DFT-PBEsol gives a 2D form of Mo1 S6 Ti2 (on the lattice of W2MoS6) a WF of 5.95 eV.

DFT-r2SCAN gives As1 In2 P1 (space group Pm) (+0.5% biaxial strain in the (100) plane) a longest P bond length in the first coordination shell of 2.581 Å and an out-of-plane strain ε_⊥ for the (100) orientation of -0.371 %.

DFT-HSE06 gives rocksalt YP (space group Fm-3m) a density of states N(E) averaged over approximately E_F ± 0.2 eV of 0.052 states/eV per atom.

DFT-PBEsol predicts that Cs2SnPbSe6 (space group P1) (-1% biaxial strain in the (001) plane) has a cell volume per atom of 34.7 Å³ per atom.

DFT-PBEsol gives As1 Ga1 Na1 (space group C2/m) a polycrystalline shear modulus in the Voigt-Reuss-Hill approximation of 15.63 GPa, a Young's modulus (Voigt–Reuss–Hill average) of 40.95 GPa, a Hill-averaged Poisson ratio of 0.309, an aggregate compressional wave velocity V_P of 3.749 km s⁻¹, a transverse sound velocity v_t of the polycrystalline aggregate of 1.969 km s⁻¹ and a Debye characteristic temperature from elastic data of 230.5 K.

MACE-MPA-0 (machine-learned potential) gives HfIr (space group P4/mmm) a stiffness matrix element C44 of 64.91 GPa, a Hill-averaged Poisson ratio of 0.395, an aggregate compressional wave velocity V_P of 3.606 km s⁻¹, a transverse sound velocity v_t of the polycrystalline aggregate of 1.500 km s⁻¹ and a Debye characteristic temperature from elastic data of 194.9 K.

DFT-r2SCAN predicts that C1 In1 Nb1 Ta1 (space group P-3m1) has a density of states N(E) averaged over approximately E_F ± 0.2 eV of 0.409 states/eV per atom, a polycrystalline shear modulus in the Voigt-Reuss-Hill approximation of 106.5 GPa, a Young's modulus (Voigt–Reuss–Hill average) of 265.7 GPa, a stiffness matrix element C11 of 309.2 GPa, a stiffness matrix element C12 of 82.56 GPa and a stiffness matrix element C13 of 126.3 GPa.

DFT-PBEsol gives Ag1 Cd1 Cs1 Se2 (space group I-4m2) (remark: doubtful) an orientationally averaged electronic relative permittivity ε_r,∞ of 6.993 and a long-wavelength refractive index n_∞ averaged over polarisation directions of 2.644.

PET-OMat-S (machine-learned potential) predicts that Co1 Sc3 Zn2 (space group P4/mmm) has a formation energy from the elements of -0.37 eV/atom.

DFT-HSE06 predicts that Cu1 Ni3 Pd2 Sn2 (space group Pm) (on the lattice of Ni3Au2CuSn2) has a computed band-gap energy of 0.00 eV.

r2SCAN-L gives CsPbSiO3F (space group P-6m2) (on the lattice of CsPbCO3F) a computed minimum direct band gap of 3.855 eV.

DD-r2SCANH gives SrNb2O6 (space group P-31m) (-2.4% biaxial strain in the (0001) plane, other dimensions held) a computed minimum direct band gap of 6.378 eV. In the lab, unstrained SrNb2O6 (P21/c) shows a band gap of 4.18 eV (powder, UV-vis diffuse reflectance absorption edge).

DFT-r2SCAN predicts that Cu1 Pt1 Zr4 (space group I422) (-2% biaxial strain in the (100) plane) has a computed band-gap energy of 0.00 eV.

DFT-PBEsol gives Au3 Cu1 Mn2 (space group Cmmm) (+1.2% shear strain between [001] and [100]) an avg. NN distance r_NN of 2.719 Å, a minimum first-shell distance around Cu of 2.719 Å and a longest Cu bond length in the first coordination shell of 2.879 Å.

DFT (LDA) gives Co3 Fe2 Ni2 Pd1 (space group Cmmm) a formation energy from the elements of 0.01 eV/atom.

PBEsol+DMFT gives Al9 Mo1 Ni1 Ta1 (space group R3) a maximum long-time d-shell magnetic moment in the paramagnetic phase of 0.091 μB, a maximum instantaneous local moment of a d shell of 1.733 μB and a quasiparticle mass enhancement 1/Z of 1.086.

BEEF-vdW gives Co2LiSi (space group Fm-3m) (on the lattice of Co2FeSi) a stiffness matrix element C44 of 96.42 GPa, a largest atomic spin magnetic moment of 0.000 μB, a Hill-averaged Poisson ratio of 0.189, an aggregate compressional wave velocity V_P of 6.424 km s⁻¹, a transverse sound velocity v_t of the polycrystalline aggregate of 3.979 km s⁻¹ and a Debye characteristic temperature from elastic data of 584.2 K.

DFT-r2SCAN predicts that Ag1 Al1 Sc4 Se8 (space group P-42m) has a cell volume per atom of 29.0 Å³ per atom.

PBEsol+DMFT gives Ru3Co4Ga (space group P4/mmm) a maximum long-time d-shell magnetic moment in the paramagnetic phase of 0.363 μB, a maximum instantaneous local moment of a d shell of 1.559 μB and a quasiparticle mass enhancement 1/Z of 1.536.

DFT (LDA) predicts that Fe2 Ga2 S5 (space group P-3m1) (remark: not the ground state) has a magnetic moment of 0.00 μB per atom.

BLYP predicts that B1 Ni4 Y1 (space group P6/mmm) has a computed band-gap energy of 0.00 eV. In the lab, it shows a band gap of 0 eV (a metal, no gap).

DFT-PBEsol gives Al1 As2 N1 Sb2 (space group P-3m1) a cell volume per atom of 18.7 Å³ per atom.

DFT-HSE06 predicts that F3 In2 P3 Sc2 (space group C2) (+3% uniaxial strain along [010]) has a computed band-gap energy of 1.29 eV.

PET-OMat-S (machine-learned potential) predicts that Ta4 W5 (space group C2/m) has a lowest zone-center optical phonon frequency (negative if imaginary) of 110.2 cm^-1.

DFT-r2SCAN gives β-Li3TaO4 (at 5 GPa) a longest O bond length in the first coordination shell of 2.174 Å and a volumetric change of -4.209 %.

vdW-DF-cx gives LiAlSe2 (space group R3m) a formation energy from the elements of -0.99 eV/atom.

PBEsol+DMFT gives Mn4 Pt3 (space group R3) (at 10 GPa) (remark: not the ground state) a maximum long-time d-shell magnetic moment in the paramagnetic phase of 1.905 μB, a maximum instantaneous local moment of a d shell of 2.712 μB and a quasiparticle mass enhancement 1/Z of 3.994.

DFT-HSE06 gives Cs1 In1 Mo2 O8 (space group P-3m1) a unit-cell edge length a of 5.878 Å, a unit-cell edge length c of 8.288 Å, a crystal density of 3.800 g/cm³, an avg. NN distance r_NN of 1.910 Å, a minimum first-shell distance around Cs of 3.339 Å and a longest Cs bond length in the first coordination shell of 3.448 Å.

DFT-PBEsol gives Pb4 Se5 Sn2 Te1 (space group P3m1) a cell volume per atom of 28.5 Å³ per atom.

DFT-HSE06 gives Cd3 Mg1 Te6 Zn2 (space group Cm) a crystal density of 5.288 g/cm³, an avg. NN distance r_NN of 2.732 Å, a unit-cell edge length a of 23.52 Å, a unit cell dimension b of 4.518 Å, a unit-cell edge length c of 7.434 Å and a conventional-cell β of 90.02 degrees.

DFT-PBEsol gives Rb2HgSe2 (space group C2/m) (remark: doubtful) a m_h* (harmonic average over directions) of 0.924 m_e.

rVV10 gives S6 Te2 V1 W3 (space group Imm2) a density of states N(E) averaged over approximately E_F ± 0.4 eV of 0.340 states/eV per atom.